Simulation summary

PET-MAD-S 1.6 (machine-learned potential) gives SrMg2Tl (P4/mmm) (remark: doubtful: it relaxed to a cell whose proportions differ from the given one's by over 8%) a lowest optical phonon frequency at Γ (imaginary shown as negative) of 75.62 cm⁻¹.

rev-vdW-DF2 gives WMoS4 (P-6m2) (+2% uniaxial strain parallel to [11-20]) an average lateral strain of -0.403 %.

MACE-MPA-0 (machine-learned potential) predicts that MgSiO3 (magnesium metasilicate) (R3c) (-2.4% isotropic strain within the (0001) plane) has a strain energy of 17.67 meV/atom and an average in-plane normal stress (+ tensile, − compressive) of -14.09 GPa.

PBE+D3(BJ) gives TaMoS2Se2 (P-6m2) (-1.5% isotropic strain within the (0001) plane) an average volume per atom of 18.7 Å^3/atom.

optB88-vdW gives AgCuAl (P3m1) a density of states within about 0.2 eV of the Fermi energy of 0.299 states/eV per atom and an average Fermi velocity of 9.699 10⁵ m/s.

PBEsol predicts that a sheet of TaWSe4 (+0.75% biaxial strain in its plane) has a vacuum work function of 5.38 eV.

GFN1-xTB (tight binding) predicts that GeSi2N4 (Pm) (pressurized to 3 GPa) has a hole effective mass (harmonic mean over directions) of 1.987 m_0.

HSE06@PBE predicts that Sb2STe2 (R3m) has a computed Eg^dir of 0.643 eV.

PBE gives Cu2PbGeO4 (P-3m1) (pressurized to 4 GPa) an average volume per atom of 14.8 Å^3/atom.

PBEsol gives GaAl3P3As (R3m) a computed Eg^dir of 1.670 eV.

CHGNet 0.3.0 (machine-learned potential) predicts that TaSTe (F-43m) (remark: doubtful: the cell is unstable against strain in DFT) has an isotropic aggregate VP of 2.026 km s⁻¹, a polycrystalline transverse sound velocity of 0.797 km s⁻¹ and an elastic Debye temperature θD of 90.32 K.

PET-OMat-S (machine-learned potential) predicts that Sn2GeSeTe2 (P-3m1) has a K0 of 43 GPa.

rSCAN predicts that ScGaN2 (P4/mmm) has an average volume per atom of 10.5 Å^3/atom.

PBEsol predicts that Cd3HgS4 (P3m1) (at the lattice parameters of Cd3HgSe4) has a computed energy gap of 0.27 eV.

PBE predicts that NbVN2 (Imm2) has a density of states within about 0.4 eV of the Fermi energy of 0.187 states/eV per atom and an energy relative to the Pmm2 ordering of -17.81 meV/atom.

HSE06@PBE gives smithsonite (zinc(II) carbonate) a computed energy gap of 5.62 eV.

Measurements on GeO2 (P42/mnm) find a volume of 9.23 Å³/atom (diffraction). rigid-ion Morse (force field) predicts that β-quartz germanium oxide (P6222) has an average volume per atom of 17.1 Å^3/atom.

PBEsol predicts that Ti3NbO8 (Immm) has a computed energy gap of 0.00 eV.

r²SCAN predicts that Pb2ZrTiO6 (lead zirconate titanate 50/50) (P4/mmm) (pressurized to 12 GPa) has a volume strain εV of -5.769 %.

SCAN gives ZnCdSn2O6 (R3) an average volume per atom of 12.1 Å^3/atom.

MACE-MPA-0 (machine-learned potential) predicts that Ni5CuSb2 (Amm2) has an average volume per atom of 13.2 Å^3/atom.

SevenNet-0 (machine-learned potential) predicts that VPd3Ni2SiGe2 (Pm) (+2.4% isotropic strain within the (001) plane) has a strain energy of 6.791 meV/atom and an average in-plane normal stress (+ tensile, − compressive) of 3.200 GPa.

r2SCAN+rVV10 predicts that MoReTe4 (P-6m2) (pressurized to 3 GPa) has a density of states within about 0.2 eV of the Fermi energy of 0.337 states/eV per atom and a degree of spin polarisation around EF of 76.75 %.

Measurements on unstrained ZnTe (F-43m) find a volume of 28.22 Å³/atom (diffraction). PBE+D3(BJ) gives ZnTe (F-43m) (+0.8% biaxial strain in the (001) plane) an average volume per atom of 28.8 Å^3/atom.